Computed values

compound  space group  case  measured  method  remark  result
BaPt2As2  I4/mmm, tetragonal  neutral H_i center, 25 atoms per supercell, pure elements as reference  -  BEEF-vdW  doubtful: it includes the strain energy of another functional's geometry  ΔE_f 0.12 eV
YSnSe2O  P4/nmm, tetragonal  -  -  r2SCAN+D3(BJ)  -  N(E) within ~0.4 eV of E_F 0.147 states/eV per atom
SmRh2Si2  Fmmm, orthorhombic  -  -  MACE-MPA-0 (machine-learned potential)  -  volume per atom 17.0 Å³ per atom
ordered Rb0.5K2.5P (11-20) surface  P3m1, trigonal  d_slab = 11.3 Å  -  r2SCAN+D3(BJ)-ATM  -  IP 2.25 eV
A15 Nb3In  -  Zr_Nb center, on 1 of 24 sublattice sites  -  BEEF-vdW  doubtful: it includes the strain energy of another functional's geometry  ΔE_sub -0.17 eV
Ga2Al2NP3  P3m1, trigonal  -  -  DFT (r2SCAN)  doubtful: it includes the strain energy of another functional's geometry  formation energy -0.55 eV/atom
HfMoSb4 (010) surface  Cm, monoclinic  d_slab = 9.0 Å  -  DFT-PBEsol  -  WF 4.43 eV
TiV5Sn2  P-4m2, tetragonal  neutral Va_Sn center, supercell size: 32 atoms  -  DFT-PBEsol  -  N(E) within ~0.4 eV of E_F 1.187 states/eV per atom
Mo2WPt6CuNi2  Cmmm, orthorhombic  -  -  EAM (force field)  -  VRH shear modulus G 41.86 GPa; Hill Young's modulus E_H 117.1 GPa; Γ-point frequency of the computational cell's topmost phonon branch 211.0 cm⁻¹; E_mix (ref. Mo2WPt6Cu3 and Mo2WPt6Ni3, both Cmmm) 0.934 meV/atom; ν_VRH 0.398; longitudinal sound velocity v_l (polycrystalline) 3.861 km/s
Cu2ZnGa2Se3S2  Cm, monoclinic  -  -  DFT (r2SCAN)  -  formation energy -0.67 eV/atom
Rb2P2MnS6  P21/c, monoclinic  -  volume = 25.81 Å³/atom (293 K, diffraction)  DFT-PBEsol  -  volume per atom 25.1 Å³ per atom
Hf4SSeTe6  Pm, monoclinic  neutral v_Hf center (site 4 of 4), supercell size: 24 atoms  -  r2SCAN+D3(BJ)  -  theoretical max. energy gap near E_F 0.227 eV; theoretical highest occupied to lowest unoccupied eigenvalue gap 0.227 eV
V7W2Mo2  C2/m  (100) surface, 5.4 Å film  -  hybrid DFT (HSE06)  doubtful: it includes the strain energy of another functional's geometry  surface energy γ 3.34 J/m²
MnCoPtGa  F-43m  (110) surface, 8.4 Å film  -  DFT-PBEsol  -  mean nearest-neighbour (NN) spacing 2.499 Å; film thickness measured between the outermost atomic centers 6.558 Å; smallest interatomic separation 2.394 Å
double perovskite NaBa2O6I (110) surface  -  d_slab = 8.8 Å  -  DFT-PBEsol  -  surface energy γ 0.80 J/m²
YScCu  I4mm  (110) surface, 11.7 Å film  -  DFT (r2SCAN)  -  WF 3.03 eV